First-principles data

body-centered cubic tantalum metal, under an applied pressure of 2 GPa
functional: revPBE
elastic constant C44: 81.47 GPa
Poisson's ratio (Hill average): 0.342
longitudinal speed of sound in a polycrystal: 4.220 km/s
transverse speed of sound in a polycrystal: 2.070 km/s
elastic Debye temperature: 262.3 K
lab value: Ta (Im-3m) at ambient pressure: C44 82.5 GPa (single crystal), longitudinal speed of sound 4.16 km/s, transverse speed of sound 2 km/s (293 K), Debye temperature 230 K (calorimetric, low temperature); Ta (bcc, Im-3m) at ambient pressure: Poisson's ratio 0.342 (298 K)

In4AsN3 (P-43m)
functional: DFT (LDA)
remark: without LO-TO splitting
highest zone-center phonon frequency: 483 cm⁻¹

MgCu2-type BaPd₂
functional: DFT (PBE)
bulk modulus: 72 GPa

PtNiSi₂ (No. 31), +0.75% axial strain in the [010] direction
functional: DFT (PBE)
volume: 13.9 Å³ per atom

ordered Ge₀.₄Si₀.₆ (No. 166)
functional: DFT (r2SCAN)
volume: 21.1 Å³ per atom

YGaN2 (R-3m)
functional: DFT (PBEsol)
hole mass (harmonic mean over directions): 0.668 m_e
shear modulus (Hill average): 46.29 GPa
Young's modulus (Hill average): 128.3 GPa
elastic constant C11: 320.3 GPa
elastic constant C12: 146.4 GPa

Ag₃Cu₃Sn₂ (No. 25), -0.5% (001) biaxial strain
functional: MACE-MPA-0 (machine-learned potential)
volume: 17.0 Å³ per atom

Co4GeSi3 (R3), at 6 GPa
functional: DFT (r2SCAN)
lattice constant a: 6.203 Å
lattice constant c: 7.651 Å
density: 7.672 g/cm³
mean distance to the nearest neighbour: 2.296 Å
shortest distance from Co to its first shell of neighbours: 2.285 Å
longest distance from Co to its first shell of neighbours: 2.737 Å

rock-salt SrS (Fm-3m)
functional: DFT (r2SCAN)
melting point: 2649 K
lab value: melting point 2226 °C (cubic)

Cs₃SbAsCl₉ (No. 156)
functional: PET-OMat-S (machine-learned potential)
shear modulus (Hill average): 5.36 GPa
Young's modulus (Hill average): 13.60 GPa
elastic constant C11: 16.34 GPa
elastic constant C12: 5.88 GPa
elastic constant C13: 6.15 GPa
elastic constant C33: 18.90 GPa

VSn2Se6 (P-3m1), +1.12% shear strain between [11-20] and [0001]
functional: DFT (LDA)
net magnetic moment: 0.13 μB per atom

Ti₃W₃Sb₂ (No. 155)
functional: DFT (LDA)
density of states within about 0.2 eV of the Fermi level: 0.482 states/eV per atom

tetragonal hafnium dioxide, (001) biaxial strain, ε∥ = -3.6%, ε⊥ = 0
functional: DFT (PBEsol)
static dielectric constant: 26.8
lab value: HfO2 (phase not stated): static permittivity 25 (gate dielectric)

FeCo3PdNi3 (P-4m2), +2.4% uniaxial strain along [001]
functional: DFT (PBEsol)
volume: 11.1 Å³ per atom

CuNi₂O₃ (No. 139)
functional: DFT (PBE)
density of states within about 0.4 eV of the Fermi level: 0.581 states/eV per atom
spin polarisation near the Fermi level: 15.15 %
largest spin moment on one atom: 1.369 μB
energy relative to the Cmmm order: -21.03 meV/atom

Hg₂AuBi (No. 216)
functional: DFT (LDA)
density of states within about 0.2 eV of the Fermi level: 0.536 states/eV per atom
mean Fermi velocity: 7.751 10⁵ m/s

GaBPAs (No. 160)
functional: DFT (LDA)
formation energy: 0.01 eV per atom

PbZr₃O₄F₆ (No. 225)
functional: DFT (PBEsol)
volume: 11.6 Å³ per atom

CaCuH₃ (No. 221)
functional: DFT (PBEsol)
volume: 9.0 Å³ per atom

RuAl₂ (No. 139)
functional: r2SCAN+rVV10
bulk modulus: 187 GPa

MgCdSSe (No. 25)
functional: HSEsol
calculated smallest direct gap: 2.543 eV

hcp gold (No. 194)
functional: EAM (force field)
volume: 17.0 Å³ per atom
lab value: volume 17.77 Å³/atom (diffraction)

Ba₂SiGeF₁₂ (No. 12)
functional: BLYP
volume: 14.7 Å³ per atom

Mg3CdTe4 (P-43m)
functional: PET-MAD-S 1.6 (machine-learned potential)
longitudinal speed of sound in a polycrystal: 3.474 km/s
transverse speed of sound in a polycrystal: 1.647 km/s
elastic Debye temperature: 170.2 K